compound, space group, case, experiment, functional, remark, result
TaNbMo, P3m1, -, -, optB88-vdW, doubtful, mean Fermi speed 4.884 10⁵ m/s
Li2PtGa, F-43m, -, volume = 13.97 Å³/atom (diffraction), LAK, -, average volume per atom 14.0 Å³ per atom
AlB2-type ZrB2, P6/mmm, at 10 GPa, -, PBEsol+SOC, -, average DOS within approximately ±0.2 eV of the Fermi level 0.095 states/eV per atom
2H graphite (C), -, -, bulk modulus = 34.8 GPa (graphite), rev-vdW-DF2, -, bulk elastic modulus 160 GPa
NiTi2, P-3m1, -, NiTi2 (Fd-3m): volume = 14.94 Å³/atom (diffraction), MACE-MPA-0 (machine-learned potential), -, average volume per atom 14.8 Å³ per atom
InAl2N3, I-4m2, -4.5% biaxial strain in the (001) plane, -, HSE06@PBE, -, calculated band gap Eg 2.95 eV
zinc-blende InP, F-43m, "+3% uniaxial strain along [001], other dimensions held", unstrained InP (F-43m): hole mass = 0.56 m_e (300 K), DFT (PBE), doubtful: the gap is so narrow that the bands may be inverted, hole conductivity effective mass (directional harmonic mean) 0.057 m_e
HgF2, Fm-3m, -, -, PBE0@PBE, -, calculated band gap Eg 3.75 eV
TiMoN, I-4m2, -, -, DFT (PBEsol), -, bulk elastic modulus 238 GPa
GaAl2P2N, I-4m2, -, -, WC, -, calculated minimum direct band gap 0.389 eV
AlBN2, P-4m2, -, -, DFT-LDA, -, calculated band gap Eg 2.97 eV
SrNa, Pm-3m, -, -, PBEsol+D3(BJ), -, calculated band gap Eg 0.00 eV
CuAl3, I4/mmm, -, -, DFT (PBEsol), -, phonon-induced electrical resistivity parallel to the basal plane at 300 K 4.586 μΩ·cm; e-ph resistivity at 300 K (I ∥ c) 5.322 μΩ·cm; EPC constant λ 0.435; electron mean free path at 300 K 13.28 nm
zinc-blende BP, F-43m, +1% uniaxial strain along [111], unstrained BP (F-43m): volume = 11.68 Å³/atom (diffraction), GFN1-xTB (tight binding), -, average volume per atom 12.1 Å³ per atom
wurtzite InN, P63mc, +1.2% biaxial strain in the (0001) plane, unstrained InN (P63mc): volume = 15.39 Å³/atom (diffraction), TPSS, -, average volume per atom 16.2 Å³ per atom
rock-salt TaC, Fm-3m, -0.5% biaxial strain in the (001) plane, -, revPBE, -, calculated band gap Eg 0.00 eV
rhombohedral NaN3, -, +1.6% biaxial strain in the (0001) plane, -, r2SCAN meta-GGA, -, average volume per atom 14.5 Å³ per atom
MgAl2O4 spinel, Fd-3m, at 1.5 GPa, -, GLLB-SC, -, calculated minimum direct band gap 9.037 eV
MgO, Fm-3m, +1% biaxial strain in the (111) plane, "unstrained MgO (periclase, Fm-3m): density = 3.56 g/cm³; unstrained MgO (rock salt, Fm-3m): a = 4.2 Å (powder XRD)", DFT (PBEsol), -, unit cell dimension a 4.233 angstrom; density 3.530 g/cc; average nearest-neighbor distance 2.116 angstrom; minimum distance from O to its nearest neighbors 2.116 angstrom; largest O–ligand distance in the first coordination shell 2.116 angstrom; lattice strain perpendicular to the (111) planes -0.359 %
K2Te, Fm-3m, +2% uniaxial strain along [001], -, WC, -, CBM effective mass 0.29 m_e
IrRhAl2, P3m1, -, -, r2SCAN meta-GGA, -, calculated band gap Eg 0.00 eV
Ir2Sb, Fm-3m, -, -, r2SCAN meta-GGA, -, enthalpy of formation 0.11 eV per atom
C15 ZrZn2, -, -1% uniaxial strain along [001], -, PET-MAD-S 1.6 (machine-learned potential), -, "elastic strain energy 0.957 meV atom⁻¹; uniaxial stress (+ tensile, − compressive) -1.833 GPa"
B2 YRh, -, -, -, r2SCAN meta-GGA, without LO-TO splitting, maximum zone-center phonon frequency (no LO-TO splitting) 144 cm⁻¹